Calculated properties

Task: estimate the DFT-r2SCAN result for La2InO2 in I4/mmm.
Answer: calculated band gap 0.2 eV

Q: What does the RPA on a reaction (on r²SCAN's orbitals) give for KGaH4 in Pnma?
A: The mean energy to give off all its H2 by the RPA is 0.53 eV per molecule.

Task: estimate the DFT-r2SCAN result for YIn(PO4)2 in I-4m2.
Answer: net moment 0.0 μB per atom

Task: estimate the r²SCAN+U result for SrFe2(P2O7)2 in P-1.
Answer: density 3.52 g/cm³ and energy above competing phases -20 meV/atom

Task: estimate the diffusion Monte Carlo on cohesion (with LDA's fixed nodes) result for As2O3 in P21.
Answer: cohesive energy by diffusion Monte Carlo 4.13 eV per atom
Experiment gives As2O3 (arsenolite, Fd-3m) a cohesive energy of 4.1007 eV per atom (0 K).

Q: What does r²SCAN+U give for TaVO4 in I4_1md?
A: The energy of formation is -3.0 eV per atom.

Task: estimate the DFT-HSE06 result for alpha-SrCN2.
Answer: calculated least direct gap 5.56 eV

Q: What does r²SCAN+rVV10 give for the (10-12) surface of CaAuSb in P6_3/mmc?
A: The work function is 3.6 eV.

Q: What does DFT-HSE06 give for ferberite (FeWO4) in P2/c?
A: The calculated band gap is 2.4 eV.

Q: What does DFT-r2SCAN give for the (12-32) surface of Ti3Nb3Sn2 in R32?
A: The surface energy is 1.9 J/m².

Task: estimate the r²SCAN+U result for CoGa2O4 in Fd-3m.
Answer: energy of formation -2.0 eV per atom

Q: What does r²SCAN+rVV10 give for the (1 1 0) surface of Li4Sr3P4 in Immm?
A: The surface energy is 0.9 J/m².

Q: What does DFT-r2SCAN give for GdFeSb3 in Pbcm?
A: The density is 7.98 g/cm³, the energy above competing phases is 58 meV/atom, the cohesive energy is 3.75 eV/atom and the states at Fermi level is 0.37 per eV per atom.

Task: estimate the AFQMC on cohesion (against r²SCAN) result for CdSb2O6 in P-31m.
Answer: correction by AFQMC to the cohesive energy -0.03 eV per atom

Task: estimate the revTPSS result for TiV3 in P4/nmm.
Answer: shear modulus 27 GPa and Young's modulus 78 GPa

Q: What does r²SCAN+U give for Mg2VO3 in P-3m1?
A: The density is 4.28 g/cm³ and the energy above competing phases is -1 meV/atom.

Task: estimate the DFT-HSE06 result for MnSc2O4 in Fd-3m.
Answer: calculated band gap 4.5 eV

Q: What does r²SCAN with spin-orbit coupling in second variation give for Zr3Co8Zn in R3m?
A: The orbital moment of the most magnetic atom in r2SCAN is 0.079 μB.

Q: What does HSE06 fit to orders, Monte Carlo give for orthorhombic La2CoO4 in Cmce (transition: Néel)?
A: The Néel temperature by the fit to orders in HSE06 is 109 K.
As measured, it has a Néel temperature of 274.7 K (single crystal, neutron diffraction).

Q: What does r²SCAN+rVV10 give for CuC3N4H5S in P2_1/c?
A: The volume is 10 Å³ per atom.
Measurements on it find a volume of 10.54 Å³/atom (296 K, diffraction).

Q: What does DFT-r2SCAN give for ZrW3N4 in Pm-3m?
A: The shear modulus is 51 GPa and the Young's modulus is 145 GPa.

Task: estimate the DFT-r2SCAN result for the (132) surface of Al5As3S3 in Pmm2.
Answer: surface energy 0.8 J/m²

Q: What does r²SCAN+rVV10 give for RhSbS in P213?
A: The density is 7.71 g/cm³, the energy above competing phases is -135 meV/atom and the cohesive energy is 4.59 eV/atom.
Experiment gives RhSbS (P213) a density of 7.79 g/cm³ (pyrite type, 298 K, ordered, X-ray density).

Task: estimate the DFT-r2SCAN result for Sc2FeSi2 in C2/m.
Answer: volume 16 Å³ per atom